Calculated properties

According to r2SCAN, Al₄As₅Ga (space group Cm) has a lattice constant a of 13.31 Å, a lattice constant b of 4.017 Å, a lattice constant c of 9.829 Å, a density of 4.011 g/cm³, a mean distance to the nearest neighbour of 2.457 Å and a β of the conventional cell of 119.5 °.

At the r2SCAN level, oxygen-site nitrogen (site 2 of 3) in ε-MoO₃ (site fraction 1/24) (remark: doubtful: it includes the strain energy of another functional's geometry) shows a substitution energy of 4.54 eV.

At the r2SCAN level, a neutral Al vacancy (site 5 of 5) in Ti2NbAl9 (space group C2/m) (36-atom cell, from the pure elements) shows a formation energy of 2.83 eV.

At the AM05 level, germanium-site gallium (6-fold site) in Ge₃N₈Si₃ (space group Imm2) (site fraction 1/6) (remark: doubtful) shows a net spin moment of the cell of 0.001 μB and a largest spin moment on one atom of 0.000 μB.

At the LDA level, the (110) surface of zincblende SeZn (film 5.9 angstroms in thickness) shows a calculated smallest direct gap of 1.913 eV. Experiment gives bulk SeZn (F-43m) a band gap of 2.67 eV (300 K, direct).

According to PET-OMat-S (machine-learned potential), MoN₂Ta (space group P-6) has a formation energy of -0.68 eV per atom.

According to PBE, the (110) surface of CoSiV (space group F-43m) (film 5.7 angstroms in thickness) has a mean distance to the nearest neighbour of 2.277 Å, a distance between the film's outermost nuclei of 3.748 Å and a shortest distance between two atoms of 2.257 Å.

At the PBEsol level, a neutral vacant zirconium site in CHfNZr (space group R3m) (28-atom supercell) shows a density of states within about 0.4 eV of the Fermi level of 0.175 states/eV per atom.

According to PBE+D3(BJ), SnMoS4 (space group Cm) has a density of states within about 0.2 eV of the Fermi level of 0.332 states/eV per atom.

At the PBE+D3 level, selenium-site arsenic in rocksalt MgSe (site fraction 1/27) shows a net spin moment of the cell of 0.997 μB and a largest spin moment on one atom of 0.417 μB.

According to r2SCAN+rVV10, zinc-site gallium (site 2 of 2) in CdO₃Zn₂ (space group P2₁) (site fraction 1/8) (remark: doubtful: it includes the strain energy of another functional's geometry) has a substitution energy of -0.67 eV.

At the PET-MAD-S 1.6 (machine-learned potential) level, Se₃TeZn₄ (space group P-43m) shows a volume of 24.1 Å³ per atom.

According to LAK, the (100) surface of AsIn₃Sb₂ (space group I-4m2) (film 9.2 angstroms in thickness) has an electron affinity of 3.91 eV.

At the PBEsol level, the (110) surface of TiIrSi2 (space group Pmc21) (8.9 Å film) shows a calculated band gap of 0.00 eV.

At the HSE06@PBE level, the (111) surface of C (space group Fd-3m) (H-terminated 10.3 Å slab) shows an electron affinity of 0.70 eV.

At the PBE0@PBE level, the (111) surface of vacancy-ordered double perovskite Cs₂I₆Te (film 20.1 angstroms in thickness) shows a calculated band gap of 2.70 eV. As measured, bulk Cs2I6Te (Fm-3m) has an optical gap of 1.52 eV (optical).

At the PBEsol level, the (11-20) surface of CdHgTe₂ (space group P3m1) (film 6.9 angstroms in thickness) shows an electron affinity of 3.87 eV.

At the PBE level, the (11-20) surface of AlGa₂P₃ (space group P3m1) (film 3.9 angstroms in thickness) shows an electron affinity of 3.73 eV.

At the PET-OMat-S (machine-learned potential) level, PtSiTi (space group Pnma) shows a volume of 15.0 Å³ per atom.

At the PBE level, the (001) surface of B20 PtAl (space group P213) (7.4 Å film) shows a mean distance to the nearest neighbour of 2.546 Å, a distance between the film's outermost nuclei of 5.591 Å and a shortest distance between two atoms of 2.515 Å.

At the LDA level, CSZr₂ MAX phase shows a density of states within about 0.4 eV of the Fermi level of 0.232 states/eV per atom.

According to PBE, BiCePd (space group F-43m) has a lattice constant a of 6.870 Å, a density of 9.332 g/cm³, a mean distance to the nearest neighbour of 2.975 Å and a shortest distance between two atoms of 2.975 Å. Measurements on BiCePd (F-43m) find a = 6.818 Å (powder, X-ray diffraction).

At the r2SCAN+D3(BJ) level, HfSn2S2Se4 (space group Cm) shows a mean distance from Sn to its 6 nearest neighbours of 2.653 Å and a mean distance from Hf to its 6 nearest neighbours of 2.656 Å.

At the PBE level, HfNbCN (space group P4/mmm) shows a formation energy of -1.14 eV per atom.